rock salt CsF, uniaxial strain ε = +1.6% along [001]; GW (G₀W₀@PBE); theoretical band gap 8.2 eV [observed: unstrained CsF (rocksalt, Fm-3m): band gap 9.9 eV]
L12 MnPt3; DFT-PBEsol; net spin moment 1.0 Bohr magnetons per atom [observed: net moment 1.01 μB/atom (give or take 0.08, on a bulk sample)]
MnB4 in Pnnm; DFT-HSE06; theoretical band gap 0.0 eV
magnesium zinc sulfide Mg4ZnS5 in R3m, no. 160; DFT-HSE06; formation energy -1.4 eV per atom